compound & space group & case & theory & volume [A^3/atom] & experiment \\
\hline
Mn$_{6}$GaSnC$_{2}$ (manganese gallium tin carbide) & P4/mmm & - & SevenNet-0 (machine-learned potential) & 11.6 & - \\
C & R-3m & +1.6% biaxial strain in the (0001) plane & LDA & 9.2 & unstrained C (Fd-3m): volume = 5.67 Å³/atom (323 K, diffraction) \\
Ni-Ag-In compound Ni$_{2}$AgIn$_{3}$ & Cmmm & - & PET-OMat-S (machine-learned potential) & 19.3 & - \\
TiSnS$_{4}$ (titanium tin sulfide) & P3m1 & ε$_{biax}$ = -1% in the (0001) plane & MACE-MPA-0+D3(BJ) (machine-learned potential) & 20.3 & - \\
GeSiN$_{2}$O & Cm & ε$_{biax}$ = -0.75% in the (100) plane & PBEsol & 12.7 & - \\
rocksalt strontium sulphide & Fm$\bar{3}$m & +3% [001] uniaxial strain & WC & 27.4 & unstrained SrS (Fm-3m): volume = 27.26 Å³/atom (diffraction) \\
Sc$_{3}$GaN$_{4}$ (scandium gallium nitride) & R$\bar{3}$m & ε$_{biax}$ = -3.6% in the (0001) plane & PBE & 10.5 & - \\
In$_{3}$V$_{3}$N$_{8}$ (indium vanadium nitride) & Pm & - & PBE & 15.0 & - \\
InAlTe3 & P63/mmc & - & PBEsol & 31.8 & - \\
Ge2Si & Imm2 & at 4 GPa & PBEsol & 20.7 & - \\
PbSnSb2 & R3m & at 2 GPa & vdW-DF-C09 & 36.9 & - \\
tungsten diphosphide & C2/m & -2.25% [100] uniaxial strain & PBEsol & 14.3 & unstrained WP2 (C2/m): volume = 14.60 Å³/atom (diffraction) \\
PtTe2 & P-3m1 & - & LDA & 24.1 & volume = 24.43 Å³/atom (diffraction) \\
SnCdS2 & P4/mmm & - & PBEsol & 21.6 & - \\
Al5Sb4As & I-4 & - & r2SCAN & 28.0 & - \\
PdNiGe & P4/nmm & +3% biaxial strain in the (001) plane & PBE & 14.4 & - \\